Calculated properties

crystal & space group & case & functional & remark & result & experiment \\
\hline
BeZn3Se4 & P-43m & -3% uniaxial strain along [001] & DFT-PBEsol & - & harmonic mean of the directional hole effective masses 0.322 mₑ; E(ε) − E(0) 3.447 meV atom⁻¹; tension-positive uniaxial stress -1.627 GPa & - \\
triclinic C₁₀H₁₈Br₂N₄S₂Sn & P1̄, triclinic & uniaxially strained by -2.4% along [010] & rVV10 & doubtful: the cells may differ in a second way, such as a distortion that only some of them made, so their differences needn't come from the stated change & harmonic mean of the directional hole effective masses 4.218 mₑ; E(ε) − E(0) -0.093 meV atom⁻¹ & - \\
orthorhombic MgRbCsI₄ & Cmcm, orthorhombic & - & vdW-DF2 & - & harmonic mean of the directional hole effective masses 1.214 mₑ; relative energy E_rel (reference: I4mm ordering) 0.650 meV atom⁻¹ & - \\
monoclinic C₄H₇BrINTe₂ & Cc, monoclinic & uniaxially strained by -1% along [001] & DFT-r2SCAN & - & harmonic mean of the directional hole effective masses 2.131 mₑ; E(ε) − E(0) 0.070 meV atom⁻¹; tension-positive uniaxial stress -0.136 GPa & - \\
tetragonal Bi₄Pt₄Ti₃ & I4̄2m, tetragonal & - & DFT (LDA) & doubtful: the gap is so narrow that the bands may be inverted & harmonic mean of the directional hole effective masses 0.570 mₑ & - \\
orthorhombic Zn₃MgSe₂Te₂ & Cmm2, orthorhombic & - & DFT-r2SCAN & - & harmonic mean of the directional hole effective masses 0.308 mₑ; median energy of optical transitions 5.416 eV & - \\
rhombohedral AsTlF₆ & R3̄, rhombohedral & - & DFT-r2SCAN & doubtful & harmonic mean of the directional hole effective masses 1.606 mₑ & - \\
WZ InP & - & under +1.5% shear between [0001] and [11̄00] & DFT-PBEsol & - & harmonic mean of the directional hole effective masses 0.145 mₑ; E(ε) − E(0) 0.466 meV atom⁻¹; σ_shear 0.400 GPa & InP (P63mc): hole mass = 0.81 m_e (nanostructure, along c, magneto-photoluminescence up to 29 T) \\
monoclinic Mo₃SSe₅ & Cm, monoclinic & - & r²SCAN+D3(BJ) & - & harmonic mean of the directional hole effective masses 0.869 mₑ & - \\
monoclinic C₁₆H₁₀HgN₄S₄ & C2, monoclinic & biaxially strained by -2.4% in the (001) plane & DFT (LDA) & doubtful & harmonic mean of the directional hole effective masses 8.423 mₑ & - \\
orthorhombic ZnBa₂O₃ & Immm, orthorhombic & uniaxial ε_[100] = +2%, ε⊥ = 0 & GLLB-SC & doubtful & harmonic mean of the directional hole effective masses 1.833 mₑ & - \\
tetragonal Ge₂Sn₃ZnO₆ & P4mm, tetragonal & - & r²SCAN+rVV10 & - & harmonic mean of the directional hole effective masses 1.262 mₑ & - \\